Simulation summary

DFT-PBEsol run on Al1 As1 Ga3 N3 (Pm) finished: cell volume per atom = 13 Å^3/atom
DFT-HSE06 run on Lu3CuO6 (lutetium copper oxide) (P-1), uniaxially strained by +3% along [100] finished: cell volume per atom = 12 Å^3/atom
PET-MAD-S 1.6 (machine-learned potential) run on HfTa2V3C6 (hafnium tantalum vanadium carbide) (P4/mmm) finished: cell volume per atom = 10 Å^3/atom
PET-MAD-S 1.6 (machine-learned potential) run on Y6Hg2AlIn3 (I4mm) finished: cell volume per atom = 26 Å^3/atom
DFT (LDA) run on Mg-Au-In compound MgAuIn (F-43m) finished: cell volume per atom = 21 Å^3/atom
AM05 run on BiGaO3 (bismuth gallium oxide) (Cm), (001)-plane biaxial strain: -1% finished: cell volume per atom = 13 Å^3/atom
DFT-PBEsol run on Mg-Hf-Zn compound MgHf2Zn (P4mm) finished: cell volume per atom = 19 Å^3/atom
AM05 run on Cd3 Mg1 S3 Se1 (P3m1), (0001)-plane biaxial strain: +1.2% finished: cell volume per atom = 26 Å^3/atom
DFT-PBEsol run on HgBe2SSe2 (P3m1) finished: cell volume per atom = 19 Å^3/atom
DFT-PBEsol run on NbIrSi (F-43m) finished: cell volume per atom = 17 Å^3/atom; vs observed: NbIrSi (Pnma): volume = 14.76 Å³/atom (diffraction)
TPSS run on SrCoSi (strontium cobalt silicide) (P4/nmm) finished: cell volume per atom = 23 Å^3/atom
DFT (LDA) run on Cl1 Cs1 O6 Ti1 (P312) finished: cell volume per atom = 15 Å^3/atom